Calculated properties

Calculations on trigonal Zr₂SSeTe₂ in P3m1, No. 156 (-2% biaxial strain in the (0001) plane) with DFT (LDA) yield a volume per atom of 24.3 Å³ per atom. Calculations on IrRhZnGa in #216 (-1.5% (110) biaxial strain) with DFT-PBEsol yield a volume per atom of 13.1 Å³ per atom. Calculations on NaBrF<sub>2</sub> in #194 with DFT-HSE06 yield a volume per atom of 18.6 Å³ per atom. Calculations on InGa<sub>2</sub>AlO<sub>6</sub> in #148 (2.5 GPa) with MS-B86bl yield a volume per atom of 10.6 Å³ per atom. With SevenNet-l3i5 (machine-learned potential), we obtain for MgLiCuSnS<sub>4</sub> in #82 (+2% (001) biaxial strain) a volume per atom of 22.1 Å³ per atom. With DFT-PBEsol, we obtain for Cd<sub>2</sub>SiO<sub>4</sub> in #12 a volume per atom of 10.8 Å³ per atom. Calculations on Ag5Sn in R32 with DFT-HSE06 yield a volume per atom of 18.6 Å³ per atom. Calculations on Ba<sub>2</sub>SrSnSe<sub>3</sub>S in #6 with PET-MAD-S 1.6 (machine-learned potential) yield a volume per atom of 32.0 Å³ per atom. Calculations on Hg<sub>2</sub>Ge<sub>2</sub>N<sub>3</sub>As in #5 with r2SCAN+rVV10 yield a volume per atom of 16.0 Å³ per atom. Calculations on AsSeCl in #156 (+3% (0001) biaxial strain) with r2SCAN+D3(BJ) yield a volume per atom of 24.8 Å³ per atom. With AM05, we obtain for Hf<sub>2</sub>ZnN in #194 a volume per atom of 15.2 Å³ per atom. Calculations on InAl<sub>3</sub>P<sub>3</sub>As in #25 with r2SCAN+D4 yield a volume per atom of 22.1 Å³ per atom. Calculations on Ga<sub>4</sub>PAs<sub>2</sub>Sb in #25 with DFT (LDA) yield a volume per atom of 22.7 Å³ per atom. Calculations on NaAgTiF<sub>6</sub> in #149 with r2SCAN+D3(BJ)-ATM yield a volume per atom of 14.3 Å³ per atom. With WC, we obtain for B3 BeS (-1.5% (111) biaxial strain) a volume per atom of 13.9 Å³ per atom. With PBE0-1/3, we obtain for SrCO<sub>3</sub> in #160 (under uniaxial strain of +0.75% in the [0001] direction) a volume per atom of 13.0 Å³ per atom. When unstrained SrCO3 (Pnma) is measured, the volume is 12.76 Å³/atom (diffraction).